DFT results

crystal; space group; system; theory; remark; result; experimental value
PbSnS₂ (lead tin sulfide); P2₁/c, No. 14; nanosheet, 2 layers thick; HISS; -; calculated smallest direct gap 2.166 eV; -
magnesium heptaboride (MgB₇); Imma, No. 74; scandium replacing magnesium (12-fold site), site fraction 1/4; DFT (PBEsol); -; "calculated widest gap near the Fermi level 0.983 eV; calculated gap between filled and empty levels 0.000 eV"; undoped MgB7 (Imma): band gap 1.9 eV (single crystal, UV-vis spectroscopy)
Mg-La-Sc-Pd compound MgLaSc₂Pd₄; R3̄m, No. 166; (112̄0) facet, slab thickness = 4.6 Å; hybrid DFT (HSE06); doubtful: it includes the strain energy of another functional's geometry; surface energy 1.08 J/m²; -
Ti4InGeC2; P-6m2; (11-20) surface, 7.7 Å film; hybrid DFT (HSE06); -; calculated band gap 0.00 eV; -
Rh-Sn compound RhSn₄; I4₁/acd, No. 142; -; hybrid DFT (HSE06); -; calculated band gap 0.00 eV; -
platinum diboride (PtB₂); Pmmn, No. 59; -; DFT (r2SCAN); -; density of states within about 0.4 eV of the Fermi level 0.294 states/eV per atom; -
MgLaY; I4mm; Cd substituting for Mg, 1 in 9; hybrid DFT (HSE06); -; substitution energy -0.45 eV; -
Sn₅SSe₄; C2/m, No. 12; -; DFT (LDA); doubtful: it includes the strain energy of another functional's geometry; formation energy -0.45 eV per atom; -
ScIn₃Ga₂Al₄N₁₀; C2, No. 5; -; MS0; doubtful: it includes the strain energy of another functional's geometry; energy of mixing from In2GaAl2N5 and Sc2GaAl2N5 in the I-4m2 structure -5.680 meV/atom; -
KH₄MnO₂Cl₃; P1̄, No. 2; neutral native oxygen interstitial, 44-site supercell; DFT (r2SCAN); -; "net spin moment of the cell 20 μB; largest spin moment on one atom 4.412 μB"; -
La-Hf-Au-Ga compound LaHfAu₂Ga₂; Amm2, No. 38; neutral vacant gold site, supercell size: 24 atoms, reference: pure elements; DFT (PBEsol); -; formation energy 2.28 eV; -
YGaGe (yttrium gallium germanide); P3m1, No. 156; (112̄0) facet, slab thickness = 6.2 Å; DFT (r2SCAN); doubtful: the cell's symmetry or starting geometry may have kept it from a lower structure; work function 4.18 eV; -
Pt-Zn compound Pt₃Zn₂; -; slab cut parallel to the (0001) plane, approx. thickness: 11 Å, orientation: {111} (parent cubic basis); WC; -; density of states within about 0.2 eV of the Fermi level 0.498 states/eV per atom; -
Ti₃VSi₈ (titanium vanadium silicide); C2, No. 5; aluminum replacing silicon (site 5 of 6), site fraction 1/24; hybrid DFT (HSE06); -; substitution energy -0.06 eV; -
Sn₄S₆SeTe; P3m1, No. 156; -; r²SCAN+D3(BJ)-ATM; doubtful; density of states within about 0.4 eV of the Fermi level 0.125 states/eV per atom; -
Hf₂ZrSnO₈ (hafnium zirconium tin oxide); P4̄2m, No. 111; -; MACE-MPA-0 (machine-learned potential); -; bulk modulus 217 GPa; -
filled beta-Mn-type Mo₃Pd₂N; -; -; HSE03; -; calculated band gap 0.00 eV; -
Ba-Sr-Ag compound Ba₂SrAg; R3m, No. 160; neutral vacant strontium site, 28-site supercell; DFT (r2SCAN); -; density of states within about 0.4 eV of the Fermi level 1.205 states/eV per atom; -
CsCa₂O₆I; R3, No. 146; -; DFT (PBEsol); -; "mean electronic relative permittivity 3.450; long-wavelength refractive index (mean over directions) 1.857; birefringence (extraordinary less ordinary index) -0.041"; -
Y-Pd-Au-Al compound Y₂PdAu₃Al₄; P4̄m2, No. 115; platinum replacing palladium, site fraction 1/4; DFT (LDA); doubtful: it includes the strain energy of another functional's geometry; substitution energy -0.37 eV; -
Sr-Mg-Cu compound SrMg₃Cu; P2₁/m, No. 11; -; hybrid DFT (HSE06); -; density of states within about 0.4 eV of the Fermi level 0.462 states/eV per atom; -
La₂NiSb (lanthanum nickel antimonide); Pnma, No. 62; -; DFT (PBEsol); -; "density of states within about 0.4 eV of the Fermi level 0.831 states/eV per atom; shear modulus (Hill average) 27.28 GPa; Young's modulus (Hill average) 71.19 GPa; Poisson's ratio (Hill average) 0.305; longitudinal speed of sound in a polycrystal 3.681 km/s; transverse speed of sound in a polycrystal 1.950 km/s"; -
Ba-Y-Ru compound BaY₃Ru; P6₃/mmc, No. 194; (101̄0) facet, slab thickness = 6.7 Å; hybrid DFT (HSE06); -; work function 2.63 eV; -
BeZnSi₂P₄; I4̄, No. 82; indium replacing zinc, site fraction 1/5; hybrid DFT (HSE06); doubtful: it includes the strain energy of another functional's geometry; substitution energy 1.66 eV; -